First-principles data

| compound | space group | measured | theory | result |
|---|---|---|---|---|
| Mo2W2SeTe7 | P3m1 | - | vdW-DF2 | theoretical energy band gap 0.55 eV |
| KSrCO3F | P-6m2 | a = 5.26, c = 4.696 Å | PBE | a-axis length 5.327 angstrom; lattice parameter c 4.766 angstrom; ρ 2.916 g/cm^3; nearest-neighbor distance averaged over all atoms 1.850 angstrom; minimum first-shell distance around C 1.303 angstrom; distance from C to its farthest first-shell neighbor 1.303 angstrom |